| crystal | space group | case | method | remark | result | measured |
|---|---|---|---|---|---|---|
| InAlY2N4 | R3m | - | HSE06 hybrid DFT | - | calculated largest Eg near the Fermi energy 2.013 eV; calculated ε(lowest unoccupied) − ε(highest occupied) 2.013 eV | - |
| SnPS3 | - | gallium on the tin site in a sheet, 1 of 6 replaced | HSE06@PBE | - | calculated largest Eg near the Fermi energy 0.781 eV; calculated ε(lowest unoccupied) − ε(highest occupied) 0.601 eV; total magnetic moment per cell 1 Bohr magnetons; largest atomic spin magnetic moment 0.220 Bohr magnetons | - |
| Sn2SSe3 | Pc | Sb substituting for Sn (next to 2 S and 4 Se), 12.5% Sb | r²SCAN+D3(BJ) | - | calculated largest Eg near the Fermi energy 0.439 eV; calculated ε(lowest unoccupied) − ε(highest occupied) 0.000 eV | - |
| AlTaO4 | Pbcn | - | HSE06@PBE | - | calculated largest Eg near the Fermi energy 5.305 eV; calculated ε(lowest unoccupied) − ε(highest occupied) 5.305 eV | - |
| ZnCd3O4 | P-43m | Al substituting for Zn, 1 in 4 | r²SCAN+D4 | - | calculated largest Eg near the Fermi energy 0.266 eV; calculated ε(lowest unoccupied) − ε(highest occupied) 0.000 eV | undoped ZnCd3O4 (alloy, Fm-3m): optical gap 2.8 eV |
| PbTiBa2O6 | P4mm | neutral fluorine in an interstitial position, supercell size: 30 atoms | r²SCAN+rVV10 | - | calculated largest Eg near the Fermi energy 0.447 eV; calculated ε(lowest unoccupied) − ε(highest occupied) 0.000 eV | - |
| YAP (AlYO3) | - | - | DFT (PBE) | - | calculated largest Eg near the Fermi energy 5.653 eV; calculated ε(lowest unoccupied) − ε(highest occupied) 5.653 eV | - |
| ordered InSe0.5S0.5 | P-3m1 | neutral vacancy on the sulfur sublattice, supercell size: 32 atoms | PBE0 | - | calculated largest Eg near the Fermi energy 1.624 eV; calculated ε(lowest unoccupied) − ε(highest occupied) 1.624 eV | - |
| BiSbSeTe2 | - | tin on the bismuth site in a sheet, 1 of 4 replaced | HSE06 hybrid DFT | doubtful | calculated largest Eg near the Fermi energy 0.496 eV; total magnetic moment per cell 0.500 Bohr magnetons; largest atomic spin magnetic moment 0.087 Bohr magnetons | - |
| ordered Al0.25In0.75P | P-43m | neutral phosphorus-on-indium antisite defect, supercell size: 32 atoms | HSE06 hybrid DFT | - | calculated largest Eg near the Fermi energy 0.820 eV; calculated ε(lowest unoccupied) − ε(highest occupied) 0.820 eV | Al0.25In0.75P (alloy, P63mc): band gap 2.05 eV (nanostructure, 300 K, cathodoluminescence) |
| MgSiO3 | C2/m | neutral vacancy on the magnesium sublattice, supercell size: 30 atoms | DFT (PBEsol) | doubtful: the moment doesn't fit the electron count, so bands are partly filled on this k-mesh | calculated largest Eg near the Fermi energy 4.193 eV; calculated ε(lowest unoccupied) − ε(highest occupied) 0.000 eV | undoped MgSiO3 (enstatite, Pbca): band gap 8.8 eV (300 K, normal-incidence specular reflectance) |
| InGa2Al3N6 | P3m1 | - | HSE06@PBE | - | calculated largest Eg near the Fermi energy 2.358 eV; calculated ε(lowest unoccupied) − ε(highest occupied) 2.358 eV | - |
| ordered AlP0.5As0.5 | R3m | - | DFT-LDA | - | calculated largest Eg near the Fermi energy 1.331 eV; calculated ε(lowest unoccupied) − ε(highest occupied) 1.331 eV | - |
| ordered Mg0.5Hg0.5Se | P-4m2 | sulfur on the selenium site, 1 of 16 replaced | DFT (PBE) | - | calculated largest Eg near the Fermi energy 0.571 eV; calculated ε(lowest unoccupied) − ε(highest occupied) 0.571 eV | - |
| ordered Si0.25Ge0.75O2 | C2 | neutral native germanium interstitial, supercell size: 24 atoms | mBJ | - | calculated largest Eg near the Fermi energy 3.921 eV; calculated ε(lowest unoccupied) − ε(highest occupied) 3.921 eV | - |
| ordered TaAs0.75P0.25 | C2 | antimony on the arsenic site (site 2 of 2), 1 of 12 replaced | PBE0+D3(BJ) | - | calculated largest Eg near the Fermi energy 0.822 eV | - |